{"formula": "elemental silicon", "case": "As on a lattice site (As(Si))", "xc": "a hydrogen-like model (on r2SCAN's band mass)", "remark": "a hydrogen-like estimate", "HSE06-calculated depth ΔE of the deepest defect level from the closer of Ec and Ev [eV]": 0.03, "HSE06 depth of the As donor level below the CBM [eV]": 0.03}
{"formula": "chromium germanium tritelluride", "sg": "R-3", "xc": "r2SCAN meta-GGA", "atomic volume [Å^3/atom]": 29.9, "experiment": "volume 27.36 Å³/atom (270 K, diffraction)"}